revTPSS run on In5Cl9 [R-3c], at 6 GPa (remark: doubtful) finished: hole effective mass (harmonic mean over directions) = 1.757 m0
DFT (PBEsol) run on scandium niobate [P-4m2], under an applied pressure of 20 GPa finished: V/N = 9.6 Å³ per atom
DFT (PBE) run on ordered IrGe0.25Si0.75 [R3] (remark: doubtful) finished: average DOS within approximately ±0.2 eV of the Fermi level = 0.099 states/eV per atom
DFT (PBEsol) run on L12 Pt3Ag [Pm-3m] (remark: without LO-TO splitting) finished: highest Γ-point phonon frequency = 206 cm-1
DFT (PBEsol) run on La2Au4CdGe (lanthanum gold cadmium germanide) [R-3m] finished: a-axis lattice constant = 4.785 Å, lattice parameter c = 26.79 Å, density = 11.73 g/cm^3, mean nearest-neighbour distance = 2.929 Å, min. Au–1NN distance = 2.874 Å, maximum distance from Au to its first-shell neighbors = 3.567 Å
DFT (PBEsol) run on L10 FeNi [P4/mmm], uniaxial strain ∥ [110]: -3%, transverse dimensions constant finished: magnetization M = 1.53 μ_B/atom [expt.: unstrained Fe0.5Ni0.5 (alloy, Fm-3m): saturation moment per atom = 1.69 μB (experimental value quoted from Swartzendruber et al.)]
HSE06@PBE run on GeSnO2 [Pma2] finished: calculated band gap = 2.63 eV
DFT (r2SCAN) run on Y3Sc4GaN8 [Pmmm], +2% uniaxial strain along [100] finished: energy relative to the unstrained structure = 4.792 meV atom⁻¹, uniaxial tensile stress (negative in compression) = 6.113 GPa
DFT (PBE) run on MgZn2O3 [Cm] finished: density = 4.561 g/cm^3, mean nearest-neighbour distance = 1.995 Å, a-axis lattice constant = 17.08 Å, b lattice parameter = 3.298 Å, lattice parameter c = 5.249 Å, interaxial angle β in the conventional cell = 90.00 degrees
rVV10 run on Sn4SSeTe2 [Pm] finished: calculated band gap = 0.57 eV
PET-MAD-S 1.6 (machine-learned potential) run on InBAsSb [R3m] finished: G_Hill = 41.82 GPa, Young's modulus E in the Hill approximation = 103.6 GPa, elastic modulus C11 = 116.5 GPa, elastic modulus C12 = 31.74 GPa, elastic modulus C13 = 34.92 GPa, elastic modulus C33 = 167.2 GPa
DFT (PBEsol) run on Ba2TiPbO6 (barium titanium lead oxide) [Amm2] finished: maximum distance from Ti to its first-shell neighbors = 1.917 Å
WC run on wurtzite gallium(III) arsenide [P63mc], +2.4% axial strain in the [0001] direction (remark: doubtful: the gap is so narrow that the bands may be crossed or inverted) finished: calculated band gap = 0.14 eV [expt.: unstrained GaAs (phase not stated): band gap = 1.4 eV (n+ layer, rounded value)]
DFT (PBEsol) run on ordered CdSe0.5Te0.5, nanosheet finished: calculated band gap = 0.00 eV
DFT (PBEsol) run on In3Bi intermetallic [Fm-3m] finished: K0 = 43 GPa
PBE+D3(BJ) run on BiNbI8 (bismuth niobium iodide) [C2/m] finished: average first-shell bond length around the I site = 2.921 Å
SevenNet-0 (machine-learned potential) run on Ba3SiSe [Pm-3m] finished: V/N = 43.5 Å³ per atom
DFT (PBEsol) run on Sb4PO4I [C2/m] finished: average DOS within approximately ±0.2 eV of the Fermi level = 0.030 states/eV per atom
DFT (PBEsol) run on fcc nickel, treated as non-magnetic finished: V/N = 10.3 Å³ per atom [expt.: Ni (Fm-3m): volume = 10.94 Å³/atom (diffraction)]
SevenNet-0 (machine-learned potential) run on Y2Si3As4O3 [P-421m] finished: G_Hill = 16.86 GPa, Young's modulus E in the Hill approximation = 46.06 GPa, elastic modulus C11 = 92.12 GPa, elastic modulus C12 = 46.52 GPa, elastic modulus C13 = 47.94 GPa, elastic modulus C33 = 60.46 GPa
Stillinger-Weber (force field) run on CdHgZnS3 (cadmium mercury zinc sulfide) [P3m1], (0001) in-plane biaxial strain of -1.2% finished: V/N = 22.8 Å³ per atom
DFT (PBE) run on Cu5AgSn2 intermetallic [Pmm2] finished: V/N = 15.5 Å³ per atom
DFT-LDA run on ice VIII (water) finished: calculated band gap = 7.39 eV [expt.: H2O (ice, P63/mmc): optical gap = 7.4 eV (ultraviolet absorption edge)]
HSE06@PBE run on 3C-silicon carbide [F-43m], -2.4% axial strain in the [001] direction finished: calculated lowest direct bandgap = 5.766 eV [expt.: unstrained SiC (cubic, F-43m): smallest direct gap = 6.0 eV (300 K)]
DFT (r2SCAN) run on RuPBr [P-6m2], under an applied pressure of 1 GPa finished: magnetization M = 0.63 μ_B/atom
DFT (PBE) run on ReSeTe, sheet finished: average DOS within approximately ±0.2 eV of the Fermi level = 0.866 states/eV per atom
rev-vdW-DF2 run on MnPS3 [C2/m] finished: calculated band gap = 0.93 eV [expt.: band gap = 3.0 eV (monoclinic)]
DFT (PBEsol) run on GeCd2Zn5O8 [P3m1] finished: average DOS within approximately ±0.4 eV of the Fermi level = 0.055 states/eV per atom
GW (G₀W₀@PBEsol) run on ordered Sc0.5Al0.5N [P3m1] finished: calculated lowest direct bandgap = 4.493 eV
PW91 run on ordered Hf0.25Zr0.75O2 [P-4m2], (001) biaxial strain, ε∥ = +1.6%, ε⊥ = 0 finished: electron effective mass m* = 0.85 m0
DFT (r2SCAN) run on PdAuSn8 intermetallic [C222] (remark: doubtful) finished: DOS at the Fermi level = 0.413 states/eV per atom
DFT (PBEsol) run on SbSc3O6 [R3] finished: electron effective mass m* = 1.31 m0